Simulation summary

- FeSi-type cobalt monosilicide: revPBE isotropic shear modulus 113 GPa, isotropic Young's modulus 287 GPa, isotropic Poisson's ratio 0.274, elastic constant C11 353 GPa, elastic constant C12 141 GPa, elastic constant C13 141 GPa [experimental value: C11 345.3 GPa (single crystal, 300 K), C12 131.3 GPa (single crystal, 300 K)]
- germanium-I: BEEF-vdW isotropic shear modulus 43.9 GPa, isotropic Young's modulus 104 GPa, isotropic Poisson's ratio 0.185, elastic constant C11 98.5 GPa, elastic constant C12 33.4 GPa, elastic constant C13 33.4 GPa [experimental value: shear modulus 56.4 GPa (isotropic-solid value), Young's modulus 133 GPa (single crystal, 298 K, whisker, along its axis), Poisson's ratio 0.273 (300 K), C11 124 GPa (diamond, 298 K, ultrasound), C12 48 GPa (single crystal, 300 K)]
- C54 titanium disilicide: DFT-PBE isotropic shear modulus 112 GPa, isotropic Young's modulus 266 GPa, isotropic Poisson's ratio 0.188, elastic constant C11 311 GPa, elastic constant C12 27.8 GPa, elastic constant C13 83.7 GPa [experimental value: shear modulus 115 GPa, Young's modulus 255.6 GPa (orthorhombic), Poisson's ratio 0.188 (single crystal, Hill average of Nakamura's measured elastic constants)]
- antifluorite magnesium stannide: r2SCAN+D3 isotropic shear modulus 37.9 GPa, isotropic Young's modulus 90.1 GPa, isotropic Poisson's ratio 0.189, elastic constant C11 91.7 GPa, elastic constant C12 26.4 GPa, elastic constant C13 26.4 GPa [experimental value: shear modulus 34.2 GPa (Voigt average from measured stiffnesses), C11 82.4 GPa (sound velocities), C12 20.8 GPa (sound velocities)]
- bixbyite indium(III) oxide in Ia-3: HSE06+D3 isotropic shear modulus 67.9 GPa, isotropic Young's modulus 181 GPa, isotropic Poisson's ratio 0.333, elastic constant C11 269 GPa, elastic constant C12 137 GPa, elastic constant C13 137 GPa [experimental value: In2O3 (phase not stated): Young's modulus 160.03 GPa (film, 298 K, crystallised by plasma bombardment at -800 V bias, on glass, 30 nm indentation depth, nanoindentation)]
- aluminum antimonide (AlSb) in F-43m: RPBE isotropic shear modulus 28.9 GPa, isotropic Young's modulus 71.7 GPa, isotropic Poisson's ratio 0.241, elastic constant C11 73.7 GPa, elastic constant C12 32.3 GPa, elastic constant C13 32.3 GPa [experimental value: shear modulus 33 GPa (polycrystal, 298 K), Young's modulus 83 GPa (polycrystal, 298 K), Poisson's ratio 0.268 (isotropic average of measured elastic constants), C11 89.39 GPa (sphalerite, 300 K, ultrasonic wave propagation), C12 44.2 GPa (300 K)]
- B2 thallium(I) bromide: hybrid DFT (HSE06) isotropic shear modulus 8.04 GPa, isotropic Young's modulus 21.3 GPa, isotropic Poisson's ratio 0.326, elastic constant C11 37.5 GPa, elastic constant C12 11.9 GPa, elastic constant C13 11.9 GPa [experimental value: shear modulus 8.7 GPa, Young's modulus 23 GPa, Poisson's ratio 0.323 (CsCl type, single crystal, 298 K, Hill average of single-crystal constants, ultrasonic pulse), C11 37.6 GPa (cubic, single crystal, 298 K), C12 14.8 GPa (cubic, single crystal, 298 K)]
- orthorhombic indium vanadate: hybrid DFT (HSE06) isotropic shear modulus 46.3 GPa, isotropic Young's modulus 119 GPa, isotropic Poisson's ratio 0.281, elastic constant C11 219 GPa, elastic constant C12 71.6 GPa, elastic constant C13 76.7 GPa